Experiment gives Au (Fm-3m) a band gap of 0 eV (a metal, no gap). Calculations on fcc gold with rVV10 yield a calculated energy gap of 0.00 eV.

Calculations on WMo3S8 in Imm2 (+2.4% biaxial strain in the (010) plane, other dimensions held) with GFN1-xTB (tight binding) (remark: doubtful: it relaxed to a cell whose proportions differ from the given one's by over 8%) yield a calculated energy gap of 0.65 eV.

With DFT (LDA), we obtain for 1T-hafnium diselenide a c44 of 21.15 GPa.

Calculations on Nb1 O6 Sr2 Ti1 in I4/m with SCAN yield a D(E) averaged from about 0.2 eV below to about 0.2 eV above EF of 0.216 states/eV per atom.

With DFT-PBEsol, we obtain for Ga5AlP5Sb in P3m1 a lowest ω_opt(Γ) (< 0 if imaginary) of 35.82 cm⁻¹.

Calculations on Ba2TiPbO6 in Fm-3m (-3.6% biaxial strain in the (001) plane) with DFT-PBEsol yield a mass density of 7.741 g/cc, a mean nearest-neighbour distance of 2.123 angstrom, a distance from oxygen to the closest atom in its first coordination shell of 1.897 angstrom, a longest O–neighbour distance in the first coordination sphere of 2.223 angstrom and a strain perpendicular to the (001) plane of 2.675 %.

With rigid-ion Morse (force field), we obtain for Mg2 O3 Zn1 in C2/m (-3% biaxial strain parallel to (010)) a strain energy per atom of 19.82 meV/atom and a half-trace of the in-plane stress tensor (compression negative) of -11.77 GPa.

Calculations on ordered ZnS0.5Te0.5 in R3m (+1.6% biaxial strain parallel to (0001)) with PET-OMAD-S (machine-learned potential) yield a cell volume per atom of 24.0 Å³/atom.

With MACE-MPA-0 (machine-learned potential), we obtain for ordered Ta0.5Nb0.5P in Pmm2 (-0.5% biaxial strain parallel to (010)) a strain energy per atom of 0.924 meV/atom and a half-trace of the in-plane stress tensor (compression negative) of -1.921 GPa.

With DFT-PBEsol, we obtain for C2 N3 Nb3 Zr2 in Cm (+1.5% axial strain in the [100] direction) a cell parameter a of 10.66 angstrom, a b of 3.182 angstrom, a c of 7.747 angstrom, a mass density of 7.692 g/cc, a mean nearest-neighbour distance of 2.202 angstrom and a distance from carbon to the closest atom in its first coordination shell of 2.157 angstrom.

In experiments on LaTe (Fm-3m), the volume is 33.11 Å³/atom (diffraction). With PET-OMat-S (machine-learned potential), we obtain for rock-salt LaTe in Fm-3m a cell volume per atom of 34.1 Å³/atom.

With DFT-PBE, we obtain for GeSe2 in I-42d a cell volume per atom of 29.4 Å³/atom.